Task: estimate the DFT (r2SCAN) result for LiLaS2 (P-3m1) (on the lattice of LiYS2).
Answer: theoretical band gap 2.04 eV

Q: What does PBEsol+DMFT give for C1 Ru3 Sc1 (Pm-3m)?
A: The theoretical band gap is 0.00 eV.

Q: What does DFT (r2SCAN) give for Al1 Cu1 La1 Si2 (I4mm)?
A: The (ρλ)_c is 48.50 10⁻¹⁶ Ω m².

Q: What does hybrid DFT (HSE06) give for Au1 La2 Si1 (Amm2)?
A: The average volume per atom is 27.3 Å³/atom.

Task: estimate the r2SCAN+rVV10 result for InGa2AlP4 (Cm) (remark: doubtful: it includes the strain energy of another functional's geometry).
Answer: enthalpy of formation -0.50 eV per atom

Task: estimate the r2SCAN+rVV10 result for Al2 Mn3 Nb1 (P4/mmm).
Answer: total magnetic moment per atom 1.34 μ_B/atom

Task: estimate the DFT (r2SCAN) result for Al3 As3 B4 Sb4 (R3m).
Answer: enthalpy of formation 0.08 eV per atom

Task: estimate the PET-OMat-S (machine-learned potential) result for Ta3CrRu4 (Im-3m).
Answer: average volume per atom 15.5 Å³/atom

Q: What does revTPSS give for half-Heusler ZrRuTe?
A: The average volume per atom is 20.4 Å³/atom.

Task: estimate the DFT (r2SCAN) result for Ga2 In2 N1 Sb3 (P3m1) (shear strain of +1.2% between the [11-20] and [0001] directions).
Answer: lowest zone-center optical phonon frequency (negative if imaginary) 28.71 cm⁻¹

Q: What does DFT (PBEsol) give for Ag1 Cu2 Ir1 (P2/m) (remark: without LO-TO splitting)?
A: The top zone-centre optical mode is 248 cm⁻¹.

Task: estimate the PET-MAD-S 1.6 (machine-learned potential) result for Ca1 P4 (P2_1/c).
Answer: Voigt–Reuss–Hill shear modulus 26.40 GPa, E_VRH 67.30 GPa, ν_VRH 0.275, speed of sound (longitudinal, polycrystalline) 6.013 km/s, transverse wave speed c_T in a polycrystalline solid 3.351 km/s and Debye temperature derived from elastic moduli 389.7 K

Task: estimate the hybrid DFT (HSE06) result for Al1 Nb1 V2 (I4/mmm).
Answer: bulk modulus B 166 GPa

Q: What does hybrid DFT (HSE06) give for ordered Cs0.5K0.5InPb (P4mm)?
A: The bulk modulus B is 13 GPa.

Task: estimate the hybrid DFT (HSE06) result for CaBi2SnO6 (R3).
Answer: theoretical minimum direct energy gap 4.266 eV

Q: What does optB88-vdW give for At1 O2 Sb1 (Cmcm) (biaxially strained by +2% in the (001) plane, cell otherwise fixed) (remark: doubtful: it relaxed to a cell whose proportions differ from the given one's by over 8%)?
A: The average DOS within approximately ±0.2 eV of the Fermi level is 0.640 states/eV per atom, the ΔE vs. the undeformed cell is 5.689 meV/atom and the mean in-plane normal stress in the tension-positive convention is 1.865 GPa.

Task: estimate the hybrid DFT (HSE06) result for Co2Cd2Ge (P-3m1).
Answer: average DOS within approximately ±0.2 eV of the Fermi level 0.496 states/eV per atom, Voigt–Reuss–Hill shear modulus 39.62 GPa, E_VRH 106.3 GPa, elastic modulus C11 183.3 GPa, elastic modulus C12 126.0 GPa and elastic modulus C13 80.24 GPa

Task: estimate the PET-OMat-S (machine-learned potential) result for Au2 Ba1 Se4 Sn1 (I222) (remark: without LO-TO splitting).
Answer: top zone-centre optical mode 218 cm⁻¹

Task: estimate the DFT (PBEsol) result for Ir2 Ti1 (Cmmm) (remark: without LO-TO splitting).
Answer: top zone-centre optical mode 312 cm⁻¹

Q: What does HISS give for MoNi4 (I4/m)?
A: The average volume per atom is 11.1 Å³/atom.
Experiment gives it a volume of 11.66 Å³/atom (diffraction).

Task: estimate the hybrid DFT (HSE06) result for Hf1 Pt4 S10 (C2/m).
Answer: theoretical band gap 1.57 eV

Q: What does DFT (PBEsol) give for As1 B3 N2 (I-4m2)?
A: The theoretical band gap is 0.57 eV.

Task: estimate the SevenNet-l3i5+D3(BJ) (machine-learned potential) result for In1 O6 Y1 Zn3 (R3m).
Answer: lowest zone-center optical phonon frequency (negative if imaginary) 50.35 cm⁻¹

Q: What does hybrid DFT (HSE06) give for Ba1 Ir1 O6 Si1 (P312)?
A: The average volume per atom is 13.7 Å³/atom.